Al5P3Sb2 in R3m; PBE; calculated widest gap in the density of states around E_F: 0.438 eV; calculated E_gap (HOMO-LUMO): 0.438 eV
TaW3Se8 in Pmm2, neutral W interstitial, 24-atom cell; GFN1-xTB (tight binding); average DOS within approximately ±0.4 eV of the Fermi level: 0.309 states/eV per atom
ordered Na0.5Li0.5YSe2 in C2/m; PBE; directional harmonic mean hole mass ⟨1/m_h*⟩⁻¹: 0.513 m_e
alpha-SnSe in Pnma, 2D sheet, 2-layer slab; LDA; ionization potential: 4.61 eV; vs experimental value: SnSe (orthorhombic (GeS-type, Pnma)): ionisation energy = 4.92 eV ((100) face, XPS secondary cut-off)
LiBeAs, thin film exposing the (100) face, thickness t ≈ 9 Å (ordered-cell indices); PBEsol; calculated band gap: 1.05 eV
NbMoSe4 in Cm, 2D sheet, 1-layer-thick film; PBE; average DOS within approximately ±0.2 eV of the Fermi level: 0.655 states/eV per atom
BaPd2As2 in P4/mmm, antimony-for-arsenic substitution, doped with 8.33% antimony; PBEsol; average DOS within approximately ±0.4 eV of the Fermi level: 0.508 states/eV per atom
InFe3O6 in R3, magnesium-for-indium substitution, on 1 of 4 sublattice sites; PBE; net μ_spin per cell: 19 μB; largest single-site spin moment (m_max): 3.652 μB